| Formula | Space group | System | Functional | Remark | Result | observed |
|---|---|---|---|---|---|---|
| tetragonal BaPbSn2O6 (barium lead tin oxide) | P4/mmm | -1% [110] uniaxial strain | HSE06@PBE | - | calculated energy gap 2.4 eV | - |
| hexagonal intermetallic TaWAl6 | P-6m2 | - | PET-MAD-S 1.6 (machine-learned potential) | - | enthalpy of formation -0.1 eV/atom | - |
| MgCdZnO3 | P3m1 | - | MACE-MPA-0+D3(BJ) (machine-learned potential) | - | enthalpy of formation -1.8 eV/atom | - |
| hexagonal intermetallic CaAl2 | P6/mmm | initial structure: P6/mmm | PBE | without LO-TO splitting | highest Γ-point phonon frequency 343 cm-1 | - |
| ordered In0.5Ga0.5S | - | freestanding sheet | HSEsol | - | electron affinity 4.2 eV | - |
| orthorhombic Cu2CoSnS4 (copper cobalt tin sulfide) | Fmm2 | +3% [010] uniaxial strain | PBE0 | - | magnetic moment per atom 0.0 μ_B/atom | - |
| trigonal NbZr2O6 (niobium zirconium oxide) | P-3m1 | - | vdW-DF-cx | - | density of states within about 0.2 eV of the Fermi energy 0.665 states/eV per atom | - |
| monoclinic LuScTa2O8 (lutetium scandium tantalum oxide) | P2 | +2.25% [001] uniaxial strain | PBE | doubtful | me* 2.34 m_e | - |
| cubic ReNiAs (rhenium nickel arsenide) | F-43m | - | PBEsol | - | V/N 15 Å³/atom | - |
| YMn2O4 | C2/c | +2% biaxial strain in the (001) plane | PW91 | not the ground state | max. atomic spin moment ms 4.579 μB | - |
| barringerite (Fe2P) | - | - | PBEsol | - | V/N 11 Å³/atom | volume = 10.77 Å³/atom (diffraction) |
| Sc3InAl2N6 | Cm | - | r²SCAN | - | me* 0.30 m_e | - |